Simulation summary

- CuNi<sub>2</sub>Y<sub>3</sub> [P4/mmm, no. 123]: r²SCAN (remark: without LO-TO splitting) highest zone-center phonon 175 cm⁻¹
- CsO<sub>4</sub>Rb<sub>2</sub>Re [I-4, no. 82]: r²SCAN (remark: without LO-TO splitting) highest zone-center phonon 856 cm⁻¹
- Lu<sub>3</sub>MgO [Pm-3m, no. 221]: LDA (remark: without LO-TO splitting) highest zone-center phonon 406 cm⁻¹
- SbSeCl [C2/m]: r²SCAN+D3(BJ) (remark: without LO-TO splitting) highest zone-center phonon 230 cm⁻¹
- Hf2GaSb3 [P-4m2]: r²SCAN (remark: without LO-TO splitting) highest zone-center phonon 194 cm⁻¹
- AlFeMnW [F-43m, no. 216], +2% biaxial strain in the (001) plane, other dimensions held: SevenNet-0 (machine-learned potential) (remark: without LO-TO splitting) highest zone-center phonon 332 cm⁻¹
- CsIO<sub>4</sub> [F-43m, no. 216]: r²SCAN (remark: without LO-TO splitting) highest zone-center phonon 854 cm⁻¹
- At<sub>2</sub>Pb [P6<sub>3</sub>mc, no. 186], +2.4% uniaxial strain along [11-20]: rVV10 (remark: without LO-TO splitting) highest zone-center phonon 104 cm⁻¹
- Cu<sub>3</sub>Pt [Pm-3m, no. 221]: PBEsol (remark: without LO-TO splitting) highest zone-center phonon 240 cm⁻¹
- AsLa<sub>3</sub>S<sub>2</sub> [Immm, no. 71]: r²SCAN (remark: without LO-TO splitting) highest zone-center phonon 237 cm⁻¹
- PSi [C2/m, no. 12], -1.5% uniaxial strain along [010]: HSE06+D3(BJ) (remark: without LO-TO splitting) highest zone-center phonon 578 cm⁻¹; vs observed: unstrained PSi (Cmc21): highest zone-centre phonon = 554 cm⁻¹ (polarised Raman)
- AcInSe<sub>2</sub> [R-3m, no. 166]: PBEsol (remark: without LO-TO splitting) highest zone-center phonon 136 cm⁻¹
- F<sub>3</sub>HSi [Cmc2<sub>1</sub>, no. 36], at 1.5 GPa: r²SCAN+D3(BJ) (remark: without LO-TO splitting) highest zone-center phonon 2421 cm⁻¹
- In<sub>7</sub>N<sub>3</sub>Sb<sub>4</sub> [R3, no. 146], at 6 GPa: PBEsol (remark: without LO-TO splitting) highest zone-center phonon 546 cm⁻¹
- CuNiRuTa [Pmmm, no. 47], -2.4% biaxial strain in the (001) plane: PBEsol (remark: without LO-TO splitting) highest zone-center phonon 264 cm⁻¹
- Sc2YN3 [Immm]: r²SCAN (remark: without LO-TO splitting) highest zone-center phonon 556 cm⁻¹
- LiO [P4<sub>2</sub>/mnm, no. 136], -0.8% uniaxial strain along [100]: BLYP (remark: without LO-TO splitting) highest zone-center phonon 811 cm⁻¹; vs observed: unstrained LiO (P63/mmc): highest zone-centre phonon = 790 cm⁻¹ (powder, Raman)
- pyrochlore Cd<sub>2</sub>O<sub>7</sub>Sb<sub>2</sub>: PBEsol (remark: without LO-TO splitting) highest zone-center phonon 797 cm⁻¹
- rock-salt InTe: LDA (remark: without LO-TO splitting) highest zone-center phonon 92 cm⁻¹
- AgInPdSc [F-43m, no. 216]: HSE06 (remark: without LO-TO splitting) highest zone-center phonon 205 cm⁻¹
- YbCo2 [Fd-3m], +2% biaxial strain in the (001) plane: PBEsol (remark: without LO-TO splitting) highest zone-center phonon 265 cm⁻¹
- AlBAs2 [P-4m2], -1.5% biaxial strain in the (001) plane: HSE06 (remark: without LO-TO splitting) highest zone-center phonon 658 cm⁻¹
- K2SeCl4 [I4/mmm]: vdW-DF2 (remark: without LO-TO splitting) highest zone-center phonon 232 cm⁻¹
- AlAs, +2% biaxial strain in the (111) plane: r²SCAN+D4 (remark: without LO-TO splitting) highest zone-center phonon 355 cm⁻¹; vs observed: unstrained AlAs (zinc blende, F-43m): highest zone-centre phonon = 363 cm⁻¹ (Raman)